Within r2SCAN meta-GGA, niobium vanadium tin carbide (Nb2V4Sn3C3) [C2/c] is found to have a net spin moment of 0.00 μB per atom. ordered Ba3In0.5Ga0.5 [I4/mmm] was studied in r2SCAN meta-GGA, where its net spin moment equals 0.00 μB per atom. Within r2SCAN+rVV10, potassium tantalum bromide (K2TaBr6) [P21/c] is found to have a net spin moment of 0.11 μB per atom. the Fe-Rh-Ir compound Fe3RhIr2 [Cmmm] was studied in r2SCAN meta-GGA, where its net spin moment equals 0.00 μB per atom. the Cr-Rh-Pt compound CrRh4Pt [Pmmm] was studied in r2SCAN meta-GGA, where its net spin moment equals 0.00 μB per atom. Within r2SCAN meta-GGA, lanthanum yttrium iron germanide (LaYFe2Ge4) [Pm] is found to have a net spin moment of 0.00 μB per atom. Within r2SCAN meta-GGA, copper molybdenum oxide (Cu3Mo2O9) [Pnma] is found to have a net spin moment of 0.00 μB per atom. the Co-Zn compound CoZn2 [Cmcm] was studied in r2SCAN meta-GGA, where its net spin moment equals 0.00 μB per atom. Within r2SCAN+U, Sr2CoSbO6 [P21/c] is found to have a net spin moment of 0.00 μB per atom. Within r2SCAN meta-GGA, the Fe-Ni-Ir compound Fe5NiIr6 [Cmmm] is found to have a net spin moment of 0.00 μB per atom. manganese chromium oxide (Mn5CrO8) [C2/m] was studied in r2SCAN+U, where its net spin moment equals 0.00 μB per atom. PaPuGa6 [P-6m2] was studied in r2SCAN meta-GGA, where its net spin moment equals 0.57 μB per atom. Within r2SCAN+U, barium cobalt oxide (BaCo3O6) [C2/m] is found to have a net spin moment of 0.00 μB per atom. Within r2SCAN meta-GGA, Fr2RuO2F4 [C2/m] is found to have a net spin moment of 0.00 μB per atom. francium copper uranium selenide (FrCuUSe3) [Cmcm] was studied in r2SCAN+rVV10, where its net spin moment equals 0.33 μB per atom. Within r2SCAN+rVV10, rubidium silver plutonium telluride (Rb2Ag2PuTe4) [C2/m] is found to have a net spin moment of 0.00 μB per atom. Within r2SCAN meta-GGA, Am2Ta2O7 [Fd-3m] is found to have a net spin moment of 1.27 μB per atom. Within r2SCAN meta-GGA, sodium ruthenium oxide (Na2Ru3O8) [C2/m] is found to have a net spin moment of 0.00 μB per atom. KGdSiS4 [P21] was studied in r2SCAN+rVV10, where its net spin moment equals 0.00 μB per atom. When CeFe9Si4 (I4/mcm) is measured, the net moment is 0.407 μB/atom (with an Fe₃Si impurity's share subtracted, at 10 K, by magnetometry in 7 T). Within r2SCAN meta-GGA, CeFe9Si4 [I4/mcm] is found to have a net spin moment of 1.44 μB per atom. Within r2SCAN+U+rVV10, thallium chromium vanadium chloride (TlCrVCl6) [P-31c] is found to have a net spin moment of 0.67 μB per atom. Within r2SCAN meta-GGA, silver chromium titanium sulfide (Ag2CrTi2S6) [C2/m] is found to have a net spin moment of 0.00 μB per atom. Mn2Ga2Se5 [P-3m1] was studied in r2SCAN+rVV10, where its net spin moment equals 0.00 μB per atom. Within r2SCAN meta-GGA, yttrium aluminum germanide (Y3AlGe2) [Pnma] is found to have a net spin moment of 0.08 μB per atom. CoPa2ZrS5 [Cmc21] was studied in r2SCAN meta-GGA, where its net spin moment equals 0.00 μB per atom. barium nickel tin oxide (BaNi2Sn2O7) [I4/mmm] was studied in r2SCAN+U, where its net spin moment equals 0.00 μB per atom. Within r2SCAN+U, rubidium neptunium oxide (Rb2Np2O7) [Imma] is found to have a net spin moment of 0.00 μB per atom. Within r2SCAN+U, sodium strontium titanium fluoride (NaSrTiF6) [P212121] is found to have a net spin moment of 0.11 μB per atom. manganese titanium telluride (Mn2TiTe4) [C2/m] was studied in r2SCAN meta-GGA, where its net spin moment equals 1.43 μB per atom. sodium osmium oxide (Na4OsO5) [I4] was studied in r2SCAN meta-GGA, where its net spin moment equals 0.20 μB per atom. strontium copper plutonium oxide (SrCuPuO5) [C2/c] was studied in r2SCAN+U, where its net spin moment equals 0.00 μB per atom. cobalt gold telluride (Co2AuTe4) [Fd-3m] was studied in r2SCAN meta-GGA, where its net spin moment equals 0.00 μB per atom.